Simulation summary

* CoIr3Si4 (space group Pm): PBE volume 14 Å³ per atom
* Cs2Sn2Cl3Br3 (space group Pmm2): PET-OMAD-S (machine-learned potential) volume 36 Å³ per atom
* TlGaSSe (space group P3m1): PBE+D3(BJ)-ATM volume 26 Å³ per atom
* Ga5AlAs6 (space group P3m1): PBE volume 24 Å³ per atom
* Co2NiSi6 (space group Immm): MACE-MPA-0 (machine-learned potential) volume 13 Å³ per atom
* CoPtGeSi (space group P21): PBE volume 14 Å³ per atom
* InGaSb2 (space group P3m1), under 6 GPa: PBE volume 30 Å³ per atom
* D023 zirconium trialuminide (space group I4/mmm), biaxially strained by -1% in the (001) plane: EAM (force field) volume 18 Å³ per atom [experimental value: unstrained ZrAl3 (I4/mmm): volume = 17.28 Å³/atom (diffraction)]